First-principles data

Crystal  Symmetry  Case  Functional  Remark  Result  measured
ordered Cd₀.₅Zn₀.₅S  Pna2₁  -  HSE  -  magnetic moment per atom 0.00 Bohr magnetons per atom  -
Lu₂In₃P₅  P2/m  -  r2SCAN+rVV10  -  mass density 6.07 g/cm3; energy relative to competing phases 150 meV per atom; E_coh 4.27 eV/atom  -
SrLa₂MnO₆  P2₁/m  -  HSE  -  magnetic moment per atom 0.00 Bohr magnetons per atom  -
IrGe (011)  Pnma  -  r²SCAN  -  WF 4.74 eV  -
Cs₅CuGe₂S₈  Immm  -  HSE  -  calculated smallest direct gap 1.39 eV; calculated E_gap with SO coupling 1.38 eV  -
La₂SiO₄  P1̄  -  r²SCAN  -  mass density 5.37 g/cm3; energy relative to competing phases 59 meV per atom; E_coh 6.75 eV/atom  -
LiMgNbO₄  P4₁22  -  G0W0@r2SCAN  -  calculated E_g,dir − E_g (G0W0, no excitonic effects) 0.04 eV  -
V2ZnSn2  Cmce  -  r²SCAN  -  mean atomic volume 17.8 A^3/atom  -
HfMn₂C₂  P4̄2₁m  -  PET-OMat, harmonic, on a structure that the potential relaxed and DFT didn't  -  minimum optical mode frequency at Γ from a machine-learning force field (MLFF, imaginary modes negative) 26 1/cm; highest zone-centre mode wavenumber from an ML force field neglecting LO/TO splitting 757 1/cm; lowest phonon frequency at cell-doubling wavevectors from a machine-learning potential (negative if imaginary) 11 1/cm; largest imaginary phonon frequency from a machine-learning potential (given as negative, 0 if none) 0 1/cm; maximum phonon frequency (machine-learning potential) 758 1/cm; ⟨ω_ph⟩ (ML potential) 342 1/cm  -
PtIr2O6  R-3m  -  r²SCAN  the magnetic order is undecided  magnetic moment per atom 0.00 Bohr magnetons per atom  -
Co2NiCu3As3  P21/m  -  r2SCAN+rVV10  -  mean atomic volume 12.7 A^3/atom  -
Ba₄Sc₂Cr₅HfGe₂VO₈  P4/mmm  -  r²SCAN  the magnetic order is undecided  largest site-resolved magnetic moment 2.75 Bohr magnetons; saturation magnetisation μ_0M_s 0.20 T; magnitude of the spin polarisation of the Fermi-level density of states 52 %  -
Y₂Fe₂Pd  I4/mmm  double counting: fixed, bands: r2scan, kelvin: 600  r2SCAN+DMFT at 600 K with a fixed double counting  -  relative DMFT spectral weight of the magnetic ions at the poorer gap edge (taken as 0 for no gap or a gap set by a wide band) 0.00 %  -
MgCr₂Te₄  Fd3̄m  -  HSE06+D3  -  magnetic moment per atom 0.86 Bohr magnetons per atom  -
rock-salt calcium monosulfide  Fm3̄m  -  HSE  -  calculated smallest direct gap 4.32 eV  smallest direct gap = 5.34 eV
Mn₂C (120)  Pnnm  -  r²SCAN  -  WF 4.15 eV  -